DFT results

crystal	space group	method	remark	result	expt.
monoclinic TiGeO4	No. 12	GW (G₀W₀@HSE06)	-	computed minimum vertical band gap 5.507 eV; median ħω of optical transitions 9.787 eV	-
orthorhombic PbMgSeTe	No. 31	hybrid DFT (HSE06)	-	computed bandgap 1.6 eV	-
monoclinic TlCu3Se2	No. 12	DFT-LDA	doubtful: it includes the strain energy of another functional's geometry	E_f -0.1 eV/atom	-
tetragonal lead molybdenum oxide	No. 141	PET-MAD-S 1.6 (machine-learned potential)	-	cell volume per atom 17 Å³/atom	PbMoO4 (I41/a): volume 14.90 Å³/atom (diffraction)